Computed values

Ru₇Ti (space group P6̄m2) by HSE06 -> volume 13.5 Å³ per atom
Hf2ZrNbN4 (space group P3m1) by rev-vdW-DF2 -> density of states within about 0.2 eV of the Fermi level 0.346 states/eV per atom
MgTe (space group R3̄m), -1% uniaxial strain along [11-20] by r2SCAN+D3(BJ) -> lowest optical phonon at the zone centre (negative if imaginary) 62.44 cm⁻¹, mean lattice thermal conductivity at 300 K 7.234 W/(m K), lattice thermal conductivity across the c axis at 300 K 10.05 W/(m K), lattice thermal conductivity along the c axis at 300 K 1.609 W/(m K), mean lattice thermal conductivity at 300 K with a single isotope of each element 7.451 W/(m K)
BNbO4 (space group I41/amd) by LDA -> volume 8.7 Å³ per atom; vs lab value: volume 8.81 Å³/atom (diffraction)
Be₂SSe (space group P4̄m2), at 1.5 GPa by SOGGA -> lowest optical phonon at the zone centre (negative if imaginary) 175.9 cm⁻¹
GeInO₃ (space group P3̄1m) by LDA -> volume 14.2 Å³ per atom
Bi₂GeO₅ (space group Cmc2₁), +1% biaxial strain in the (001) plane by GGA-PBEsol -> energy relative to the unstrained cell 1.626 meV/atom, mean in-plane stress, positive in tension 1.774 GPa
AsBeNa (space group P6₃/mmc) by M06-2X -> calculated band gap 4.08 eV
Au₂HgSSe₃Si (space group Cm) by PET-OMAD-S (machine-learned potential) -> lowest optical phonon at the zone centre (negative if imaginary) 23.70 cm⁻¹
N₃TaW₂ (space group R32) by SOGGA -> bulk modulus 399 GPa
Ru2Co2Ni (space group P2/m), -3% biaxial strain in the (001) plane, other dimensions held by r²SCAN (remark: without LO-TO splitting) -> highest zone-center phonon 305 cm⁻¹
C₂CuNa (space group P4/mmm) by GGA-PBEsol -> electron effective mass 0.33 electron masses
AlTaZr₄ (space group Amm2) by r²SCAN (remark: doubtful: the cell and its end members may not have kept one structure) -> energy of mixing from Ta5Al and Zr5Al in the Cmmm structure 55.38 meV/atom
HfSi₄Ta₆Ti (space group Amm2) by r2SCAN+SOC -> formation energy -0.66 eV per atom
Mg₂S₄Si (space group Fd3̄m) by HSE06 -> calculated band gap 2.25 eV
NbTa₃Te₈ (space group R3̄m) by HSE06+D3(BJ) -> calculated band gap 0.00 eV
Si₇Sn (space group P4̄m2), +1.2% biaxial strain in the (001) plane by PBE0 -> calculated band gap 1.54 eV
AlAuS₂ (space group P2/c) by GGA-PBEsol (remark: without LO-TO splitting) -> highest zone-center phonon 442 cm⁻¹
C₂HfTi (space group R3̄m), on the lattice of TiVC2 by r²SCAN -> mean distance to the nearest neighbour 2.095 Å, mean distance from the Hf site to its 6 nearest neighbours 2.159 Å
Au₂MgZn (space group P4/mmm) by GGA-PBEsol -> formation energy -0.42 eV per atom
KRbLaYTe2S2 (space group P2/m) by MACE-MPA-0 (machine-learned potential) -> shear modulus (Hill average) 18.01 GPa, Young's modulus (Hill average) 44.57 GPa, highest zone-centre vibration of the computed cell 214.1 cm⁻¹, Poisson's ratio (Hill average) 0.237, longitudinal speed of sound in a polycrystal 3.604 km/s, transverse speed of sound in a polycrystal 2.115 km/s
Ga₃InN₄ (space group P3m1) by vdW-DF3-opt1 -> volume 12.4 Å³ per atom
GeSi₇ (space group P4̄m2) by r²SCAN -> lattice constant a 3.864 Å, lattice constant c 10.93 Å, density 2.739 g/cm³, mean distance to the nearest neighbour 2.362 Å
AlGeO3 (space group P-31m), at 2.5 GPa by evGW0@PBEsol -> calculated band gap 6.45 eV